First-principles data

| formula | space group | case | functional | remark | energy of formation [eV/atom] | observed |
|---|---|---|---|---|---|---|
| LiPdGa$_2$ intermetallic | Fm-3m, #225 | - | DFT (LDA) | - | -0.57 | - |
| Ag$_2$CoV$_2$O$_7$ (silver cobalt vanadium oxide) | P-42$_1$m, #113 | - | PBE+U | - | -1.65 | - |
| niobium monoarsenide | I4$_1$md, #109 | - | PET-OMAD-S (machine-learned potential) | - | -0.74 | - |
| Y3InGaN5 | R3m | - | r2SCAN+rVV10 | - | -1.23 | - |
| Pb$_2$HfTiO$_6$ (lead hafnium titanium oxide) | P4mm, #99 | - | LAK | - | -2.81 | - |
| CaGeCrO$_4$ | Pnma, #62 | - | PBE+U | - | -2.51 | - |
| monoclinic nickel diphosphide | - | - | DFT-r2SCAN | - | -0.42 | formation enthalpy = -40 kcal/mol (298 K) |
| TiRh | R-3m | - | LAK | - | -0.52 | TiRh (phase not stated): formation enthalpy = -0.741 eV/atom (calorimetry at 1400 K, high-temperature mixing calorimetry) |
| Sn$_4$Ge$_4$Se$_7$Te | Pm, #6 | - | rVV10 | - | -0.33 | - |
| SnPb$_2$SeTe$_2$ | Cm, #8 | - | DFT-r2SCAN | - | -0.46 | - |
| InAl$_5$N$_6$ (indium aluminum nitride) | P3m1, #156 | - | DFT (LDA) | doubtful: it includes the strain energy of another functional's geometry | -1.41 | - |
| ScAlN$_2$ (scandium aluminum nitride) | P-6m2, #187 | - | DFT-PBE | - | -1.41 | - |
| Pb4 S1 Se1 Te2 | C2, No. 5 | - | DFT (LDA) | - | -0.43 | - |
| InAlO$_3$ (indium aluminum oxide) | Pm-3m, #221 | - | DFT (LDA) | - | -2.18 | - |
| Cu2Al2S3Se | C2 | - | vdW-DF-C09 | - | -0.88 | - |
| PtGe | P63mc | - | DFT-PBE | - | -0.20 | PtGe (Pnma): formation enthalpy = -91 kJ/mol, or -0.47 eV per atom (by direct synthesis calorimetry) |
| 6H-cadmium diiodide | P-3m1, #164 | - | PBE+D3(BJ) | - | -0.86 | CdI2 (phase not stated): formation enthalpy = -48.4 kcal/mol (298 K) |
| BeCd2Te3 | P3m1 | - | PET-OMat-S (machine-learned potential) | - | -0.35 | - |
| CdSn$_3$O$_4$ (cadmium tin oxide) | P4mm, #99 | - | DFT (LDA) | doubtful: it includes the strain energy of another functional's geometry | -1.35 | - |
| GaBAsSb | R3m, #160 | - | PET-OMat-S (machine-learned potential) | - | 0.07 | - |
| Fe$_5$Rh$_4$Ir intermetallic | P4/m, #83 | - | MACE-MPA-0 (machine-learned potential) | - | -0.02 | - |
| ZrHfSrBaO$_6$ | P4/nmm, #129 | - | DFT-PBEsol | - | -3.43 | - |
| BaPtSb (barium platinum antimonide) | P-6m2, #187 | - | DFT-PBEsol | - | -0.93 | - |
| MgZnSe$_2$ (magnesium zinc selenide) | Cm, #8 | - | DFT-PBEsol | - | -0.93 | - |
| HgPbSSe | P3m1, #156 | - | DFT-PBEsol | doubtful: it includes the strain energy of another functional's geometry | -0.22 | - |
| ScGa$_2$AlSe$_6$ (scandium gallium aluminum selenide) | R3, #146 | - | MACE-MPA-0 (machine-learned potential) | - | -0.79 | - |
| beta-Si3N4 | P63/m | started as P63 | PET-OMAD-S (machine-learned potential) | - | -1.25 | formation enthalpy = -828 kJ/mol, or -1.226 eV/atom (powder, 298.15 K, fluorine combustion calorimetry) |
| NbWTe₄ | P-6m2 | - | rVV10 | - | -0.16 | - |
| Pb$_4$HgSnS$_6$ (lead mercury tin sulfide) | P-3m1, #164 | - | r2SCAN+rVV10 | - | -0.59 | - |
| cubic BaZrO3 | Pm-3m | started as P4mm | DFT-r2SCAN | doubtful: it includes the strain energy of another functional's geometry | -3.60 | formation enthalpy = -1779.4 kJ/mol |
| Mo$_3$SnS$_8$ (molybdenum tin sulfide) | P-6m2, #187 | - | DFT-r2SCAN | doubtful: it includes the strain energy of another functional's geometry | -0.69 | - |
| Sn2Pb2S3Te | - | sheet | SCAN | doubtful: it includes the strain energy of another functional's geometry | -0.41 | - |